Calculated properties

Crystal, Symmetry, measured, Functional, Remark, ΔEf [eV per atom]
Nb4BC7, P-6m2, -, RPA@r²SCAN, -, 0.51
MgAsTe2Br, C2/m, -, AM05, -, -0.59
Ga2SiGeO6, P31m, -, r²SCAN, -, -2.09
SrNi4Sn2, I4/mcm, -, r²SCAN, -, -0.29
Au4Pd3TiSc, Cm, -, LDA, -, -0.62
Mg2HgSeSTe, Cm, -, HSE, -, -0.98
Ni3Cu3Sc5Mg, Imm2, -, r²SCAN+rVV10, doubtful: it includes the strain energy of another functional's geometry, -0.33
Cd3ZnS3Te, P3m1, -, GGA-PBEsol, -, -0.55
CaGeO3 wollastonite, P-1, "formation enthalpy -1280 kJ/mol, or -2.66 eV/atom (298 K, thermochemical tables)", LDA, doubtful: it includes the strain energy of another functional's geometry, -2.60
HgMgI2, R-3m, -, GGA-PBEsol, -, -0.85
AlVO4, F-43m, -, revTPSS, doubtful: it includes the strain energy of another functional's geometry, -2.54
TlLi2AsI6, R-3, -, HSE, -, -0.83